Simulation summary

crystal  space group  case  theory  remark  mean atomic volume [Å^3/atom]  measured
ZrPtGe (zirconium platinum germanide)  No. 216  at 1.5 gigapascals  DFT-r2SCAN  -  19  ZrPtGe (Pnma) at ambient pressure: volume = 16.91 Å³/atom (295 K, diffraction)
As1 Ba1 Ni2 Sb1  No. 107  -  PET-OMat-S (machine-learned potential)  -  22  -
chalcopyrite AuInTe2  -  -  PET-OMAD-S (machine-learned potential)  -  33  -
P3 Se1 Y4  No. 139  -  DFT-r2SCAN  -  23  -
Mo-Fe compound MoFe5  No. 12  -  DFT-r2SCAN  doubtful  12  -
Nb-Ir compound NbIr5  No. 65  -  DFT-PBEsol  -  14  -
zinc-blende InSb  F-43m  -  DFT-r2SCAN  -  35  volume = 33.98 Å³/atom (diffraction)
Lu-Ni-Au compound LuNi4Au  No. 216  -  r2SCAN-L  -  14  -
Ni  No. 223  -  DFT-HSE06  doubtful  12  Ni (Fm-3m): volume = 10.94 Å³/atom (293 K, diffraction)
AuAgF6  R-3  -  BEEF-vdW  doubtful: it relaxed to a cell whose proportions differ from the given one's by over 8%  16  -
DyYV2O8 (dysprosium yttrium vanadium oxide)  No. 119  -  DFT-PBEsol  -  13  -
PtRhB2 (platinum rhodium boride)  No. 22  -  DFT-HSE06  -  13  -
As2 Cd1 O6  No. 162  -  DFT (LDA)  -  11  volume = 10.91 Å³/atom (293 K, diffraction)
Ba2 Cd1 In2 Mg1 Pt4  No. 21  -  mBEEF  -  24  -
Ag1 B1 O2  No. 12  -  DFT-HSE06  -  13  -
CsNbO3 (cesium niobium oxide)  No. 160  -  PET-OMAD-S (machine-learned potential)  -  15  CsNbO3 (P21/c): volume = 18.67 Å³/atom (diffraction)